Simulation summary

DFT (PBE) gives GaAlScN3(010) (space group C2/c) (13.9 Å thick) an ionization energy of 4.15 eV.

HSE06@PBE gives half-Heusler ZnLiN(110) (5.2 Å thick) an ionization energy of 5.04 eV.

DFT (PBE) predicts that AlPO4(001) (space group P21) (13.5 Å thick) has an ionization energy of 7.81 eV.

DFT (PBE) predicts that LaSi2TaO8(100) (space group I-4m2) (6.9 Å thick) has an ionization energy of 7.21 eV.

HSE06@PBE gives a (001)-oriented surface of galena (PbS) (8.9 Å thick) an ionization energy of 4.67 eV. Measurements on PbS (Fm-3m) find an ionisation energy of 5 eV (photoemission threshold).

DFT (LDA) gives the (11-20) surface of Cd3ZnSe4 (space group P3m1) (8.4 Å film) an ionization energy of 5.93 eV.

SCAN gives ordered AlP0.5As0.5(11-20) (space group R3m) (6.0 Å thick) an ionization energy of 5.67 eV.

DFT (PBEsol) predicts that GaInNSb(11-20) (space group R3m) (3.9 Å thick) has an ionization energy of 5.11 eV.

DFT (r2SCAN) gives ordered Hf0.5Zr0.5O2(110) (space group I41/a) (7.1 Å thick) an ionization energy of 6.14 eV.

HSE06@PBE predicts that M'-TaYO4(010) (16.6 Å thick) has an ionization energy of 8.79 eV.

DFT (PBEsol) predicts that ordered Si0.5Ge0.5(0001) (space group R-3m) (slab thickness 12.8 Å, H-passivated) has an ionization energy of 4.55 eV.

DFT (PBEsol) predicts that ZnCdLi2P2(11-20) (space group R3m) (4.2 Å thick) has an ionization energy of 4.25 eV.

DFT (r2SCAN) predicts that the (11-20) surface of Be2YN2Br (space group P-6m2) (9.4 Å film) (remark: doubtful: the cells may differ in a second way, such as a distortion that only some of them made, so their differences needn't come from the stated change) has an ionization energy of 3.82 eV.

hybrid DFT (HSE06) predicts that an isolated sheet of 2H-SnS2 (3 layers thick) has an ionization energy of 7.25 eV. In the lab, SnS2 (P-3m1) shows an ionisation energy of 6.44 eV (single crystal, 300 K, slight surface contamination, possible band bending, XPS).

DFT (PBE) gives the (110) surface of zinc-blende CdS (space group F-43m) (10.4 Å film) an ionization energy of 5.96 eV. When CdS (phase not stated) is measured, the ionisation energy is 6.7 eV (single crystal, (110) face, 1x1 surface).

hybrid DFT (HSE06) gives a (010)-oriented surface of löllingite (FeAs2) (17.6 Å thick) (remark: doubtful: the step to a band edge, which was taken from another method's bands, may not hold here) an ionization energy of 5.49 eV.

MS2 predicts that an isolated sheet of WSSe (space group R3m) (2 layers thick) (remark: doubtful) has an ionization energy of 5.83 eV.

hybrid DFT (HSE06) predicts that Ga_Se⁰ in a sheet of ordered GaSe0.5S0.5 (32-site supercell) (remark: doubtful) has an ionization energy of 5.69 eV.

DFT (PBE) predicts that ordered Ge0.25Si0.75(11-20) (space group R3m) (slab thickness 5.8 Å, H-passivated) has an ionization energy of 4.78 eV.

DFT (PBE) predicts that the (010) surface of Ga2AlN3 (space group Imm2) (19.1 Å film) has an ionization energy of 5.85 eV.

PBE0 gives Ga2InPAs2(11-20) (space group P3m1) (8.2 Å thick) an ionization energy of 5.82 eV.

DFT (PBEsol) gives Si2N2O(110) (space group Cmc21) (18.8 Å thick) an ionization energy of 6.76 eV.

PW91 predicts that a thin (010)-oriented layer of ordered Sn0.5Si0.5O2 (~9 Å thick ({100} of the parent tetragonal lattice)) has an ionization energy of 7.87 eV.

HSE06@PBE predicts that Al2GaAs2P(010) (space group Cm) (6.0 Å thick) has an ionization energy of 5.79 eV.

hybrid DFT (HSE06) predicts that AlGaAsSb(11-20) (space group P3m1) (4.2 Å thick) has an ionization energy of 5.84 eV.

DFT (PBEsol) predicts that ordered Sn0.5Si0.5C(11-20) (space group P3m1) (8.4 Å thick) has an ionization energy of 4.77 eV.

DFT (r2SCAN) gives BaTeS2(100) (space group P-421m) (14.4 Å thick) an ionization energy of 5.48 eV.

HSE06@PBE predicts that ZnCd2STe2(11-20) (space group P3m1) (4.3 Å thick) has an ionization energy of 6.03 eV.

PBE0@PBE predicts that the (11-20) surface of ZnSiN2 (space group P3m1) (7.7 Å film) has an ionization energy of 6.60 eV.

DFT (r2SCAN) gives beta-Sn3N4(0001) (space group P63/m) (5.2 Å thick) an ionization energy of 5.80 eV. Measurements on Sn3N4 (Fd-3m) find an ionisation energy of 5.9 eV (film).

DFT (LDA) gives alpha-quartz SiO2(0001) (space group P3221) (9.1 Å thick) an ionization energy of 8.65 eV. Experimentally, SiO2 (amorphous) has an ionisation energy of 9.4 eV.

rSCAN gives a (110)-oriented surface of rutile (TiO2) (16.2 Å thick) an ionization energy of 7.68 eV. When the (110) surface of TiO2 (P42/mnm) is measured, the ionisation energy is 8 eV ((110) face).